First-principles data

K2GeP2 (Ibam) by AMSET without the carriers' screening of phonons (r2SCAN's bands fitted to HSE06's, with spin-orbit coupling) => share of polar phonons in the pure crystal's scattering of holes at 900 K 94 %, ratio of the best axis's peak power factor with holes at 900 K by AMSET to the worst axis's at that doping 19.2, peak power factor with holes at 900 K by AMSET along the best axis 8.8 μW/(cm K²), conductivity with 10¹⁹ holes per cm³ at 900 K by AMSET 2 S/cm, mobility with 10¹⁹ holes per cm³ at 900 K by AMSET 1 cm²/(V s)
YAu2Al (P63/mmc) by DFT-r2SCAN => magnetic moment 0.00 μB per atom
ScTi4N6 (Cmcm) by DFT-r2SCAN => shear modulus 158 GPa, Young's modulus 389 GPa
chalcopyrite CuAlSe2 (I-42d) by r2SCAN+rVV10 => volume 21.4 Å³ per atom; vs expt.: volume 21.54 Å³/atom (diffraction)
MnNi3Ga (C2/c) by DFT-r2SCAN => shear modulus 60 GPa, Young's modulus 163 GPa
Cd4ZnS5 (R3m) by HSE06+D3 => theoretical least direct gap 2.28 eV, density 4.79 g/cm³, energy above competing phases 20 meV/atom
PbPr2Se4 (I-42d) by DFT-HSE06 (remark: 4f levels left out) => theoretical band gap 2.28 eV
NaCl-type ThN by DFT-r2SCAN => shear modulus 91 GPa, Young's modulus 236 GPa
BaBe2Si2O7 (Pmn21) by DFT-HSE06 => theoretical least direct gap 7.98 eV, theoretical band gap with spin-orbit coupling 7.64 eV
Rb2Mn3O4(001) surface (Ibam) by DFT-r2SCAN (remark: may be polar) => surface energy 1.15 J/m²
Zr2SnSi3 (C2221) by DFT-r2SCAN => shear modulus 85 GPa, Young's modulus 206 GPa
Ca3PbSe4(01-18) surface (R-3m) by DFT-r2SCAN => surface energy 0.38 J/m²
Ni7SbAs2 (P63cm) by r2SCAN+rVV10 => bulk modulus 169 GPa
NiHf2N2 (I4/mmm) by Ziman's formula (on r2SCAN's electron-phonon coupling, with PBEsol's spin-orbit correction) => rise of the phonon-limited resistivity with temperature at 300 K in r2SCAN, with any correction for spin-orbit coupling 0.408 % per K
Er2Si4CN6 (P21/c) by DFT-r2SCAN => volume 11.5 Å³ per atom
cubic SrSnO3 (Pm-3m) by DFT-r2SCAN => density 6.31 g/cm³, energy above competing phases 35 meV/atom, cohesive energy 5.16 eV/atom; vs expt.: SrSnO3 (perovskite, Pnma): density 6.434 g/cm³ (from unit-cell volume)
ZrTiCo (Imma) by DFT-PBEsol => volume 15.6 Å³ per atom
Ca4Cd3Pb (I4/mmm) by r2SCAN, for the best-conducting or the mean polarisation => energy of the lowest plasmon for the best-conducting or the mean polarisation 9.96 eV
Fe5Ni (Cmmm) by DFT-r2SCAN => volume 11.6 Å³ per atom
Hg4Se3S (P3221) by DFT-HSE06 => theoretical least direct gap 2.01 eV
Ni5(SeO3)4Br2 (P-1) by r2SCAN+U => volume 14.7 Å³ per atom; vs expt.: volume 14.56 Å³/atom (293 K, diffraction)
LiCa2FeN2 (P42/mnm) by DFT-r2SCAN => formation energy -0.76 eV per atom
epsilon-FeSi (P213), temperature: 300 by DFT-PBEsol => lattice thermal conductivity in its best direction at 300 K by the Boltzmann equation in PBEsol 23.44 W/(m K), mean lattice thermal conductivity with one isotope of each element at 300 K by the Boltzmann equation in PBEsol 23.99 W/(m K), share of the heat-carrying phonons' scattering that is by four-phonon collisions at 300 K by the Boltzmann equation in PBEsol 3.4 %, free path beyond which half of the heat is carried at 300 K by the Boltzmann equation in PBEsol 36.7 nm, lattice thermal conductivity along a at 300 K by the Boltzmann equation in PBEsol 23.44 W/(m K), lattice thermal conductivity along b at 300 K by the Boltzmann equation in PBEsol 23.44 W/(m K); vs expt.: thermal conductivity 10.13 W/(m K) (293 K)
SrZr(BO3)2 (R-3), temperature: 300, mass of: Sr, mass: 40.1 by Boltzmann equation in r2SCAN, with Sr's mass set to 40.1 => share of the lattice thermal conductivity that is tunnelling between modes at 300 K by the Boltzmann equation in r2SCAN, with one element's mass changed 6.72 %, share of the heat-carrying phonons' scattering that is by four-phonon collisions at 300 K by the Boltzmann equation in r2SCAN, with one element's mass changed 9.2 %, free path beyond which half of the heat is carried at 300 K by the Boltzmann equation in r2SCAN, with one element's mass changed 13.5 nm, lattice thermal conductivity along a at 300 K by the Boltzmann equation in r2SCAN, with one element's mass changed 6.08 W/(m K), lattice thermal conductivity along b at 300 K by the Boltzmann equation in r2SCAN, with one element's mass changed 6.08 W/(m K), lattice thermal conductivity along c at 300 K by the Boltzmann equation in r2SCAN, with one element's mass changed 3.59 W/(m K)
LaPt8As2 (C2/m) by DFT-r2SCAN => theoretical band gap 0.00 eV
ScPdCu4 (F-43m) by isotropic Eliashberg theory in r2SCAN => superconducting temperature by isotropic Eliashberg theory in r2SCAN, with any correction for spin-orbit coupling 0.1 K
ScRh5 (Cmmm) by r2SCAN+rVV10 => ratio of the second-greatest to the greatest of the three principal plasma energies 0.97, share of sunlight that a flat surface absorbs 27 %, transmittance of daylight through a film 10 nm thick 13 %, plasmonic quality −ε1/ε2 at 633 nm 0.52, reflectance at 633 nm 72 %, contrast of the reflectance between polarisations at 633 nm 3 points
SnSiTe3 (C2/m) by DFT-HSE06 => theoretical band gap 0.55 eV
CdZnSe2 (P-4m2) by DFT-r2SCAN => volume 25.6 Å³ per atom
Sr4Cu2O7 (Cmmm) by r2SCAN+rVV10 with the gap of HSE06, with independent particles => film's extinction coefficient k at 633 nm 0.00, film's refractive index n at 633 nm 2.14
Sc2NiAs (Amm2) by Meep, on r2SCAN => wire-grid extinction ratio at 365 nm 21.8 dB, wire-grid transmittance at 365 nm 65 %
Sc6Zr2N(10-1) surface (C2/c) by DFT-r2SCAN => work function 3.45 eV